YLuO3 (R3c), -1.5% uniaxial strain along [11-20] by GGA-PBEsol -> mean transverse strain 0.546 %
tetragonal La2CoAlO6 (No. 123) by CHGNet 0.3.0 (machine-learned potential) (remark: without LO-TO splitting) -> highest zone-center phonon frequency 582 cm⁻¹
orthorhombic Ga3AlSb4 (No. 25), uniaxially strained by -0.75% along [010] by GGA-PBEsol -> calculated smallest direct gap 0.291 eV
tetragonal Ba2HfZrO6 (No. 123), under 12 GPa pressure by GGA-PBE -> volume 14.0 Å³ per atom
cubic niobium phosphide (No. 225) by SCAN (remark: doubtful) -> density of states within about 0.2 eV of the Fermi level 0.707 states/eV per atom, mean Fermi velocity 7.156 10⁵ m/s
Ga2NP (P3m1) by GGA-PBEsol -> lattice constant a 3.503 Å, lattice constant c 5.841 Å, density 4.935 g/cm³, mean distance to the nearest neighbour 2.064 Å, shortest distance from N to its first shell of neighbours 1.954 Å, longest distance from N to its first shell of neighbours 2.093 Å
monoclinic VNbAs2Cl2 (No. 10), (010) in-plane biaxial strain of +2% by r²SCAN -> largest spin moment on one atom 1.928 μB
rhombohedral NiRu (No. 166) by GGA-PBEsol -> density of states within about 0.2 eV of the Fermi level 1.300 states/eV per atom, mean Fermi velocity 3.733 10⁵ m/s
PtNi2 (P21/m), spins ferromagnetic by GGA-PBE -> volume 12.7 Å³ per atom
orthorhombic Fe7NiB4 (No. 38), under 2.5 GPa pressure by PET-OMat-S (machine-learned potential) -> volume 8.9 Å³ per atom
trigonal HfTaNbC3 (No. 164), P-3m1-type order, 0% pairs of dissimilar atoms by PET-OMat-S (machine-learned potential) -> volume 11.7 Å³ per atom
Pt2SSe3 (P3m1) by rev-vdW-DF2 (remark: doubtful) -> density of states within about 0.2 eV of the Fermi level 0.146 states/eV per atom
zinc-blende SiGe (F-43m) by GGA-PBEsol -> mean electron effective mass 0.27 electron masses
trigonal VSnS2Se2 (No. 156), (0001) in-plane biaxial strain of +1.6% by r2SCAN+D3(BJ) -> strain normal to the (0001) plane -1.585 %
orthorhombic HfVSi4 (No. 38) by PET-OMAD-S (machine-learned potential) -> shear modulus (Hill average) 83.81 GPa, Young's modulus (Hill average) 210.9 GPa
Ge2NI (Pmn21) by HSE06@PBE -> calculated smallest direct gap 1.433 eV
tetragonal ZrSiN2 (No. 123) by GGA-PBE -> density 5.329 g/cm³, mean distance to the nearest neighbour 2.247 Å, lattice constant a 3.178 Å, lattice constant c 4.545 Å, mean distance from the Si site to its 6 nearest neighbours 2.256 Å
monoclinic FeGe2V2O8 (No. 14) by PBE+U -> lattice constant a 5.916 Å, lattice constant b 5.050 Å, lattice constant c 10.51 Å, β of the conventional cell 92.60 °
ScNi6C2Te2 (Pm), +2.4% biaxial strain in the (100) plane, other dimensions held by GGA-PBE -> density of states within about 0.4 eV of the Fermi level 0.581 states/eV per atom
spinel trinickel tetrasulfide by GGA-PBEsol -> density of states within about 0.4 eV of the Fermi level 0.574 states/eV per atom, shear modulus (Hill average) 48.26 GPa, Young's modulus (Hill average) 129.5 GPa, elastic constant C11 207.4 GPa, elastic constant C12 100.8 GPa, elastic constant C44 45.17 GPa
orthorhombic Sr2LaNbO6 (No. 25) by MACE-MPA-0 (machine-learned potential) (remark: without LO-TO splitting) -> highest zone-center phonon frequency 711 cm⁻¹
LaScSi2O7 (C2), +2.4% biaxial strain in the (010) plane by PET-MAD-S 1.6+D3(BJ) (machine-learned potential) -> energy relative to the unstrained cell 10.77 meV/atom, mean in-plane stress, positive in tension 5.722 GPa
cubic potassium fluorosilicate (No. 225), (111) in-plane biaxial strain of -1% by GLLB-SC -> calculated smallest direct gap 14.08 eV [observed: unstrained K2SiF6 (Fm-3m): optical gap 9.6 eV (powder, 7.3 K, exciton peak in synchrotron VUV luminescence excitation spectrum)]
trigonal Ge2Au2Te5 (No. 164) by r2SCAN+rVV10 -> density of states within about 0.2 eV of the Fermi level 0.385 states/eV per atom
orthorhombic Si2GeO6 (No. 21) by r²SCAN -> longest distance from Ge to its first shell of neighbours 1.727 Å
monoclinic TiPtSi2 (No. 11), (001) in-plane biaxial strain of +1.5% by WC -> volume 15.8 Å³ per atom
cubic manganese metal (No. 229) by r²SCAN (remark: not the ground state) -> density of states within about 0.2 eV of the Fermi level 1.900 states/eV per atom, mean Fermi velocity 2.428 10⁵ m/s, spin polarisation near the Fermi level 77.19 %, elastic constant C11 112.7 GPa, elastic constant C12 342.6 GPa, elastic constant C44 151.7 GPa
vacancy-ordered double perovskite cesium hexachlorotellurate (No. 225) by GGA-PBEsol -> hole mass (harmonic mean over directions) 2.099 m_e
orthorhombic GeHfO4 (No. 65) by GGA-PBE -> density 7.743 g/cm³, mean distance to the nearest neighbour 1.959 Å, lattice constant a 6.564 Å, lattice constant b 6.700 Å, lattice constant c 3.074 Å, mean distance from the Hf site to its 6 nearest neighbours 2.074 Å
Sr2HfNbO6 (P4/mmm) by SevenNet-0 (machine-learned potential) -> formation energy -3.06 eV per atom
orthorhombic LaCoAl4 (No. 51) by GGA-PBEsol -> formation energy -0.53 eV per atom
cubic cobalt (No. 227) by WC (remark: doubtful) -> net magnetic moment 1.64 μB per atom [observed: Co (P63/mmc): saturation moment per atom 1.7 μB (0 K)]